Computed values

crystal  symmetry  method  phonon-limited resistivity at 300 K [μΩ cm]  experiment
NiPtCuGa  Pmmm  PBEsol + SOC  13.0  -
C15b Laves phase MgCu4Sn  -  DFT (r2SCAN)  9.7  -
Zr5Te4  I4/m  DFT (r2SCAN)  83.0  -
CuAl  Pnma  DFT (r2SCAN)  6.2  CuAl (C2/m): resistivity 8.7 μΩ cm (295 K)
YNi4As2  P42/mnm  DFT (r2SCAN)  41.0  -
La3Ru  Pnma  DFT (r2SCAN)  390.0  -
BaPtSi  P213  PBEsol + SOC  43.0  -
ZrFe6Ge6  P6/mmm  DFT-PBEsol  130.0  -
TiIrGa  P-62m  PBEsol + SOC  100.0  -
antiperovskite Y3SnC  -  PBEsol + SOC  29.0  -
SmPtAs  P63/mmc  DFT (r2SCAN)  53.0  -
SrMgIr2Si  P4/nmm  DFT (r2SCAN)  12.0  -
Sn4P3  R-3m  DFT (r2SCAN)  22.0  -
GdNiIn  P-62m  DFT-PBEsol  50.0  -
ScSi3  Cmcm  DFT (r2SCAN)  19.0  -
LaOs2Si2  I4/mmm  DFT (r2SCAN)  19.0  -
ThRu  Cmcm  DFT (r2SCAN)  29.0  -
LaRhSn  P-62m  DFT (r2SCAN)  120.0  -
Sc2Pt  Pnma  PBEsol + SOC  160.0  -
shandite-type Rh3Pb2Se2  -  PBEsol + SOC  85.0  -
Sc3Cu4Ge4  Immm  DFT (r2SCAN)  20.0  -
YNi12B6  R-3m  DFT (r2SCAN)  24.0  -
ErZnGa  P63mc  DFT (r2SCAN)  17.0  -
Mo2RhPt  Pmm2  PBEsol + SOC  11.0  -